Crystal & Symmetry & System & Functional & Result & measured \\
\hline
Th$_{2}$B & #166 & - & r2SCAN & hyperbolic window width ΔE 0.00 eV; metric chroma (C*) 3; CIE 1976 lightness (L*) 82; CIELAB a* 2; b* color value (+ yellow, − blue) 2; plasma energy (minimum over polarisation directions) 4.19 eV & - \\
BaCaPd & I4mm & wavelength: 532, thickness: 10 & PBEsol & metric chroma (C*) 11; solar absorptance of a flat surface 40 %; luminous transmittance in daylight (10 nm film) 46 %; hyperbolic window width ΔE 0.00 eV; difference in reflectivity between polarization directions at a wavelength of 532 nm 21 points & - \\
rhombohedral K$_{2}$LiAlF$_{6}$ & #166 & - & r2SCAN+rVV10 & volume per atom 12.1 Å³/atom & volume 12.56 Å³/atom (diffraction) \\
ordered Sr$_{0.25}$Ca$_{0.75}$ZrO$_{3}$ & #105 & - & PBEsol & electronic contribution to the dielectric constant 4.66; min ω$_{opt}$(Γ) -14 cm^-1; highest Γ-point phonon frequency including LO–TO splitting 773 cm^-1 & - \\